With r²SCAN, at 300 K with vibrations, we obtain for tetragonal Al2WN4 (space group #122) an equilibrium volume at room temperature (r2SCAN + phonons) of 11.97 Å^3/atom.
Calculations on LaSbSiO6 (space group P312) with r²SCAN, at 300 K with vibrations yield an equilibrium volume at room temperature (r2SCAN + phonons) of 12.74 Å^3/atom.
With r²SCAN, at 300 K with vibrations, we obtain for rhombohedral CaNiO2 (space group #166) an equilibrium volume at room temperature (r2SCAN + phonons) of 11.20 Å^3/atom.
Calculations on monoclinic NbO2 (space group #14) with r²SCAN, at 300 K with vibrations yield an equilibrium volume at room temperature (r2SCAN + phonons) of 11.80 Å^3/atom. Experimentally, NbO2 (I41/a) has a volume of 11.72 Å³/atom (diffraction).
With r²SCAN, at 300 K with vibrations, we obtain for cubic Sc4Ir7Ge6 (space group #229) an equilibrium volume at room temperature (r2SCAN + phonons) of 16.04 Å^3/atom.
With r²SCAN, at 300 K with vibrations, we obtain for D019 WCo3 (space group #194) an equilibrium volume at room temperature (r2SCAN + phonons) of 11.61 Å^3/atom. As measured, it has a volume of 11.69 Å³/atom (diffraction).
Calculations on cubic HfTiCoCu (space group #216) with r²SCAN, at 300 K with vibrations yield an equilibrium volume at room temperature (r2SCAN + phonons) of 15.32 Å^3/atom.
Calculations on orthorhombic perovskite SrZrO3 (space group #62) with r²SCAN, at 300 K with vibrations yield an equilibrium volume at room temperature (r2SCAN + phonons) of 14.03 Å^3/atom. In the lab, it shows a volume of 13.79 Å³/atom (diffraction).
With r²SCAN, at 300 K with vibrations, we obtain for hexagonal Li6BeO4 (space group #186) an equilibrium volume at room temperature (r2SCAN + phonons) of 7.81 Å^3/atom.
With r²SCAN, at 300 K with vibrations, we obtain for monoclinic Lu2Si2O7 (space group #14) an equilibrium volume at room temperature (r2SCAN + phonons) of 12.48 Å^3/atom. In experiments on Lu2Si2O7 (C2/m), the volume is 12.51 Å³/atom (293 K, diffraction).
Calculations on orthorhombic Y3AlO6 (space group #36) with r²SCAN, at 300 K with vibrations yield an equilibrium volume at room temperature (r2SCAN + phonons) of 13.19 Å^3/atom.
With r²SCAN, at 300 K with vibrations, we obtain for La6Mg23Si (space group Fm-3m) an equilibrium volume at room temperature (r2SCAN + phonons) of 26.71 Å^3/atom.
With r²SCAN, at 300 K with vibrations, we obtain for defect chalcopyrite CdAl2S4 (space group #82) an equilibrium volume at room temperature (r2SCAN + phonons) of 22.93 Å^3/atom. In the lab, it shows a volume of 22.82 Å³/atom (diffraction).
With r²SCAN, at 300 K with vibrations, we obtain for tetragonal TaBO4 (space group #141) an equilibrium volume at room temperature (r2SCAN + phonons) of 8.92 Å^3/atom. In the lab, it shows a volume of 8.82 Å³/atom (diffraction).
With r²SCAN, at 300 K with vibrations, we obtain for Gd3GaO6 (space group Cmc21) an equilibrium volume at room temperature (r2SCAN + phonons) of 14.01 Å^3/atom. In the lab, Gd3GaO6 (Cmc21) shows a volume of 13.90 Å³/atom (293 K, diffraction).
With r²SCAN, at 300 K with vibrations, we obtain for monoclinic NdNbO4 (space group #15) an equilibrium volume at room temperature (r2SCAN + phonons) of 13.64 Å^3/atom. Experimentally, NdNbO4 (C2/c) has a volume of 13.22 Å³/atom (diffraction).